1. InGa2AlSb4 [Pm]: DFT-PBEsol lowest q = 0 optical phonon frequency ν_opt (minus sign if imaginary) 40.18 cm⁻¹
2. Sc2Ni2SnSe [R3m], on the lattice of Sc2Ni2SnTe: DFT-PBEsol average distance from each atom to its closest neighbor 2.585 Å, ⟨dNN⟩ (Se site, 4-fold coordination) 2.611 Å
3. Y2ScInN4 [Cmme]: DFT-PBE effective mass of electrons 0.31 m_e
4. W2SSe3, sheet: DFT (LDA) (remark: doubtful) electron affinity (EA) 3.6 eV
5. PtS2 [P-3m1], +0.8% biaxial strain in the (0001) plane: DFT (LDA) (remark: without LO-TO splitting) highest-frequency Γ mode without LO–TO splitting 337 cm⁻¹ [measured: PtS2 (P-3m1): highest zone-centre phonon 343 cm⁻¹ (film, Raman)]
6. ZrRuNiSi2 [I-4m2]: DFT-PBE cell parameter a 3.835 Å, cell parameter along the c axis 9.991 Å, mass per unit volume 6.940 g/cm3, average distance from each atom to its closest neighbor 2.457 Å
7. Na2AuScF6 [Fm-3m]: PET-MAD-S 1.6 (machine-learned potential) cell volume per atom 17 Å³ per atom
8. CoCuAl2 [P4/mmm]: DFT-PBE elastic stiffness coefficient c13 125.6 GPa, elastic stiffness coefficient c33 203.8 GPa, elastic stiffness coefficient c44 116.1 GPa, ν_VRH 0.314, longitudinal sound velocity vl (polycrystalline) 6.308 km/s, transverse sound velocity vt of the polycrystalline aggregate 3.285 km/s